EuBS3O12 (C2/c): calculated and measured properties

Volume: calculated: DFT (r2SCAN) 12.84 Å³/atom | measured: 12.65 Å³/atom (300 K, diffraction)